{"compound": "fluorite-type F₂Sr", "system": "point defect In(Sr), 1 in 8", "method": "GGA-PBEsol", "lattice constant a [Å]": 5.741, "mean distance from the doped site to its 8 nearest neighbours [Å]": 2.459, "change in volume per atom [%]": -0.766}
{"compound": "C₆Si₅Sn", "space_group": "Cm, monoclinic", "system": "point defect Ga(Si) (site 1 of 5), 1 in 10", "method": "r2SCAN meta-GGA", "lattice constant a [Å]": 16.57, "lattice constant b [Å]": 3.166, "lattice constant c [Å]": 5.526, "mean distance from the doped site to its 4 nearest neighbours [Å]": 2.002, "change in volume per atom [%]": 1.627}
{"compound": "hR6-CaSi₂", "method": "GGA-PBEsol", "lattice constant a [Å]": 3.853, "lattice constant c [Å]": 29.85, "experimental value": "a = 3.856, c = 30.643 Å (6R polytype, hexagonal setting, powder X-ray diffraction with LaB6 standard)"}
{"compound": "Fe2B", "space_group": "I4/mcm", "system": "N substituting for B, 1 in 8", "method": "GGA-PBEsol", "lattice constant a [Å]": 4.956, "lattice constant c [Å]": 4.224, "mean distance from the doped site to its 10 nearest neighbours [Å]": 2.141, "change in volume per atom [%]": 0.520}
{"compound": "Al₂O₃", "system": "(0001) thin film, about 9 Å thick", "method": "GGA-PBEsol", "lattice constant a [Å]": 4.780, "mean distance to the nearest neighbour [Å]": 1.798, "height between the outermost atoms [Å]": 6.677}
{"compound": "defect chalcopyrite CdGa₂Se₄", "method": "GGA-PBEsol", "lattice constant a [Å]": 5.724, "lattice constant c [Å]": 10.83, "experimental value": "a = 5.743, c = 10.73 Å (defect chalcopyrite, 298 K)"}
{"compound": "SeTa₂", "space_group": "P4/nmm, tetragonal", "system": "point defect S(Se), 1 in 8", "method": "r2SCAN+D3(BJ)", "lattice constant a [Å]": 3.359, "lattice constant c [Å]": 9.868, "mean distance from the doped site to its 5 nearest neighbours [Å]": 2.568, "change in volume per atom [%]": -1.023}
{"compound": "Al8P3As2Sb3", "space_group": "P3m1", "method": "GGA-PBE", "lattice constant a [Å]": 4.110, "lattice constant c [Å]": 27.14}
{"compound": "PtSe₆SnTi", "space_group": "Cm, monoclinic", "method": "PBE+D3(BJ)", "lattice constant a [Å]": 18.60, "lattice constant b [Å]": 3.716, "lattice constant c [Å]": 5.765, "density [g/cm³]": 6.965, "mean distance to the nearest neighbour [Å]": 2.548, "β of the conventional cell [°]": 90.63}
{"compound": "monoclinic RbTaO3", "space_group": "C2/m", "method": "GGA-PBEsol", "lattice constant a [Å]": 9.609, "lattice constant b [Å]": 8.515, "lattice constant c [Å]": 8.121, "density [g/cm³]": 6.311, "mean distance to the nearest neighbour [Å]": 2.086, "β of the conventional cell [°]": 95.09, "experimental value": "a = 9.589, b = 8.505, c = 8.135 Å (X-ray diffraction, on the paper's own axes)"}
{"compound": "chalcopyrite CaGeN₂", "system": "point defect B(Ge), 1 in 8", "method": "GGA-PBEsol", "lattice constant a [Å]": 5.326, "lattice constant c [Å]": 7.150, "mean distance from the doped site to its 4 nearest neighbours [Å]": 1.612, "change in volume per atom [%]": -2.547}
{"compound": "AsHg₂I", "space_group": "R3m, rhombohedral", "method": "GGA-PBEsol", "lattice constant a [Å]": 4.500, "lattice constant c [Å]": 22.86, "density [g/cm³]": 7.491, "mean distance to the nearest neighbour [Å]": 2.675, "shortest distance between two atoms [Å]": 2.532}
{"compound": "C₃NbTa₂", "space_group": "I4/mmm, tetragonal", "method": "GGA-PBE", "lattice constant a [Å]": 3.163, "lattice constant c [Å]": 13.46, "density [g/cm³]": 12.11, "mean distance to the nearest neighbour [Å]": 2.222, "shortest distance between two atoms [Å]": 2.207}
{"compound": "beta-Ge3N4", "space_group": "P63/m", "system": "O substituting for N (site 1 of 2), 6.25% O", "method": "GGA-PBEsol", "lattice constant a [Å]": 8.154, "lattice constant c [Å]": 3.113, "mean distance from the doped site to its 3 nearest neighbours [Å]": 1.929, "change in volume per atom [%]": 2.001}
{"compound": "As₂CCa₂Y₂", "space_group": "P-6m2, hexagonal", "method": "GGA-PBEsol", "lattice constant a [Å]": 4.157, "lattice constant c [Å]": 11.76, "density [g/cm³]": 3.961, "mean distance to the nearest neighbour [Å]": 2.658, "shortest distance between two atoms [Å]": 2.400}
{"compound": "Al₃Ga₂InN₆", "space_group": "P3m1, trigonal", "system": "point defect Si(Al) (site 2 of 3), 1 in 9", "method": "GGA-PBE", "lattice constant a [Å]": 3.209, "lattice constant c [Å]": 15.98, "mean distance from the doped site to its 4 nearest neighbours [Å]": 1.806, "change in volume per atom [%]": 0.137}
{"compound": "matlockite-type BaClF", "space_group": "P4/nmm, tetragonal", "method": "r2SCAN meta-GGA", "lattice constant a [Å]": 4.400, "lattice constant c [Å]": 7.229, "experimental value": "a = 4.38, c = 7.23 Å (E01 type, X-ray diffraction)"}
{"compound": "Pb2ZrTiO6", "space_group": "P4mm", "system": "Cl substituting for O (next to 1 Zr), 8.33% Cl", "method": "GGA-PBE", "lattice constant a [Å]": 5.691, "lattice constant c [Å]": 4.934, "mean distance from the doped site to its nearest neighbour [Å]": 2.564, "change in volume per atom [%]": 11.70}
{"compound": "C₃Ta₂Zr", "space_group": "C2/m, monoclinic", "system": "point defect Sc(Zr), 16.7% Sc", "method": "GGA-PBE", "lattice constant a [Å]": 5.562, "lattice constant b [Å]": 9.620, "lattice constant c [Å]": 5.573, "mean distance from the doped site to its 6 nearest neighbours [Å]": 2.303, "change in volume per atom [%]": -0.341}
{"compound": "F₆K₂Ti", "space_group": "P-3m1, trigonal", "method": "r2SCAN meta-GGA", "lattice constant a [Å]": 5.700, "lattice constant c [Å]": 4.603, "density [g/cm³]": 3.077, "mean distance to the nearest neighbour [Å]": 2.076, "mean distance from K to its 12 nearest neighbours [Å]": 2.877, "experimental value": "a = 5.71, c = 4.65 Å (trigonal), density 3.012 g/cm³ (trigonal)"}
{"compound": "α-B", "space_group": "R-3m", "method": "r2SCAN meta-GGA", "lattice constant a [Å]": 4.900, "lattice constant c [Å]": 12.52, "experimental value": "a = 4.908, c = 12.567 Å (α-rhombohedral)"}
{"compound": "HfO₄Ti", "space_group": "P2₁/m, monoclinic", "method": "GGA-PBE", "lattice constant a [Å]": 6.046, "lattice constant b [Å]": 3.634, "lattice constant c [Å]": 6.972, "density [g/cm³]": 6.790, "mean distance to the nearest neighbour [Å]": 1.913, "β of the conventional cell [°]": 112.0, "experimental value": "HfO4Ti (Pbcn): density 7.21 g/cm³"}
{"compound": "Cl₉Cr₂Rb₃", "space_group": "P6₃/mmc, hexagonal", "system": "point defect Re(Cr), 1 in 4", "method": "r2SCAN meta-GGA", "lattice constant a [Å]": 7.052, "lattice constant c [Å]": 17.68, "mean distance from the doped site to its 6 nearest neighbours [Å]": 2.396, "change in volume per atom [%]": 0.237}
{"compound": "AsCo₂Ga", "system": "(001) thin film, about 9 Å thick (on the ordered crystal's own axes)", "method": "GGA-PBE", "remark": "doubtful", "lattice constant a [Å]": 4.623, "lattice constant b [Å]": 4.638, "mean distance to the nearest neighbour [Å]": 2.347, "height between the outermost atoms [Å]": 7.970}
{"compound": "HfZrTi2Si8", "space_group": "Cm", "system": "W substituting for Ti, 1 in 4", "method": "GGA-PBE", "lattice constant a [Å]": 7.222, "lattice constant b [Å]": 7.253, "lattice constant c [Å]": 7.303, "mean distance from the doped site to its 10 nearest neighbours [Å]": 2.686, "change in volume per atom [%]": -0.331}
{"compound": "Ir₂Ti₃W₃", "space_group": "Pmm2, orthorhombic", "method": "r2SCAN meta-GGA", "lattice constant a [Å]": 4.936, "lattice constant b [Å]": 5.041, "lattice constant c [Å]": 4.975}
{"compound": "HfTaTe4", "space_group": "P-3m1", "system": "Bi substituting for Hf, 1 in 4", "method": "r2SCAN+D3(BJ)", "lattice constant a [Å]": 3.889, "lattice constant c [Å]": 13.55, "mean distance from the doped site to its 6 nearest neighbours [Å]": 3.003, "change in volume per atom [%]": 2.949}
{"compound": "monoclinic HfO2", "space_group": "P21/c", "method": "GGA-PBE", "lattice constant a [Å]": 5.161, "lattice constant b [Å]": 5.212, "lattice constant c [Å]": 5.352, "experimental value": "a = 5.116, b = 5.172, c = 5.295 Å (on the paper's own axes)"}
{"compound": "S₃SeSn₂", "space_group": "P3m1, trigonal", "method": "r2SCAN+D3(BJ)", "lattice constant a [Å]": 3.700, "lattice constant c [Å]": 12.06}
{"compound": "CuPt-ordered InGaSb2", "space_group": "R3m", "method": "GGA-PBE", "lattice constant a [Å]": 4.545, "lattice constant c [Å]": 22.31}
{"compound": "3C-CSi", "system": "point defect Sn(Si), 1 in 16", "method": "GGA-PBE", "lattice constant a [Å]": 4.430, "mean distance from the doped site to its 4 nearest neighbours [Å]": 2.114, "change in volume per atom [%]": 2.867}
{"compound": "sillimanite (Al₂O₅Si)", "system": "point defect Y(Al) (6-fold site), 1 in 8", "method": "r2SCAN meta-GGA", "lattice constant a [Å]": 7.847, "lattice constant b [Å]": 5.906, "lattice constant c [Å]": 7.638, "mean distance from the doped site to its 6 nearest neighbours [Å]": 2.181, "change in volume per atom [%]": 6.700}